Formula, Space group, System, Functional, Remark, Result, observed
O7 Si1 Sn1 Y2, Cm, -, r2SCAN meta-GGA, -, volume per atom 14.3 Å³ per atom, -
WMoS4, P-6m2, +1% uniaxial strain along [0001], r²SCAN+D3(BJ), -, volume per atom 18.1 Å³ per atom, -
NiAs-type BiPt, P63/mmc, -, DFT (PBEsol), -, density of states within about 0.2 eV of the Fermi energy 0.465 states/eV per atom; average Fermi velocity 9.019 10⁵ m/s, -
Al3 Ir1, R3̄m, -, DFT (PBEsol), -, density of states within about 0.2 eV of the Fermi energy 0.397 states/eV per atom, -
BaSrZr2O6, Pmm2, -, MACE-MPA-0 (machine-learned potential), -, wavenumber of the lowest-lying optical phonon at the Brillouin zone centre (negative if imaginary) 54.75 cm-1, -
zinc-blende ZnSe, F-43m, -, DFT (PBEsol), -, Poisson's ratio νH in the Hill approximation 0.311; longitudinal sound velocity vl (polycrystalline) 4.406 km s⁻¹; polycrystalline shear wave velocity 2.309 km s⁻¹; Debye temperature ΘD from the average sound velocity 273.1 K, "Poisson's ratio = 0.29, longitudinal speed of sound = 4.58 km/s, transverse speed of sound = 2.46 km/s, Debye temperature = 276 K"
Ag1 C1 Cd2 Cl1, Pmm2, ordered P4mm structure, HSE06@PBE, -, computed energy band gap 1.84 eV, -
Li3N, P6/mmm, -1% uniaxial strain along [0001], DFT (PBEsol), -, ε(0) 11.2, "unstrained Li3N (P6/mmm): static permittivity = 6 (along c, infrared reflectivity)"
Mo1 O6 Te1, P4mm, -, MACE-MPA-0 (machine-learned potential), -, bulk elastic modulus 149 GPa, -
ordered Ba₀.₅Ca₀.₅F₂, P4/mmm, ε_biax = +1% in the (001) plane, MACE-MPA-0 (machine-learned potential), -, strain energy Es 1.239 meV per atom; mean in-plane normal stress in the tension-positive convention 1.133 GPa, -
La1 Lu1 O3, R3̄c, under 12 GPa pressure, HSE06@PBE, -, computed minimum direct band gap 6.422 eV, "La1 Lu1 O3 (Pnma): optical gap = 5.6 eV (at an unstated temperature, on a single crystal)"
AgPd2FeO4, C2/m, -, CHGNet 0.3.0 (machine-learned potential), without LO-TO splitting, highest phonon wavenumber at q = 0 (without LO–TO splitting) 549 cm-1, -
Hf1 Ta1, Cmmm, -, LDA (VWN), -, density of states within about 0.2 eV of the Fermi energy 1.704 states/eV per atom, -
K2 Te1, Fm3̄m, -, DFT (PBE), -, computed energy band gap 2.13 eV, -
LiMgBi, P4/nmm, -, DFT (PBEsol), -, volume per atom 22.7 Å³ per atom, -
Eu3 O4 Sr1, Pm3̄m, -, DFT (PBE), -, magnetic moment per atom 2.62 Bohr magnetons per atom, -
GeSnO3, Amm2, at 7.5 GPa, DFT (PBE), -, computed energy band gap 1.70 eV, -
Ge1 Se1, Pnma, -, DFT (PBEsol), -, ρ 5.809 g/cm3; mean distance to the closest neighbouring atom 2.598 Å; a 7.722 Å; length of lattice vector b 3.850 Å; c 5.831 Å; mean Ge-site bond distance (CN = 8) 2.979 Å, "density = 5.6 g/cm³ (orthorhombic, 298 K), a = 10.833, b = 3.836, c = 4.395 Å (orthorhombic alpha-Ge1 Se1, single crystal, 250.7 K, Pnma setting, single-crystal XRD, on the paper's own axes)"
ordered InP₀.₄As₀.₆, C2, -, HSE06 hybrid DFT, -, computed minimum direct band gap 0.766 eV, "InP0.4As0.6 (alloy, F-43m): band gap = 0.79 eV (film, 77 K, photoluminescence)"
BiAsSb6Se12, Pm, -0.5% biaxial strain in the (001) plane, PET-OMAD-S+D3(BJ) (machine-learned potential), -, volume per atom 24.5 Å³ per atom, -
O4 Si1 Ti1, Cmmm, under 5 GPa pressure, MACE-MPA-0 (machine-learned potential), -, volume per atom 9.1 Å³ per atom, -
rock-salt TiC, Fm-3m, -, DFT-LDA, -, Poisson's ratio νH in the Hill approximation 0.218; longitudinal sound velocity vl (polycrystalline) 10.35 km s⁻¹; polycrystalline shear wave velocity 6.216 km s⁻¹; Debye temperature ΘD from the average sound velocity 960.1 K, "Poisson's ratio = 0.17 (sound velocity), longitudinal speed of sound = 10.09 km/s (ceramic, 96% dense, pulse-echo ultrasonic), transverse speed of sound = 6.1 km/s (ceramic, 96% dense, pulse-echo ultrasonic), Debye temperature = 860 K (calorimetric)"
CrNiSe2, P-3m1, at 2.5 GPa, DFT (PBE), -, density of states within about 0.2 eV of the Fermi energy 0.587 states/eV per atom; average Fermi velocity 3.204 10⁵ m/s; spin polarization near the Fermi level 54.71 %; largest local magnetic moment (spin contribution) 2.737 μ_B, -
C54 TiSi2, Fddd, +2% biaxial strain in the (001) plane, rSCAN, -, computed energy band gap 0.00 eV, "unstrained TiSi2 (Fddd): band gap = 0 eV (a metal, no gap)"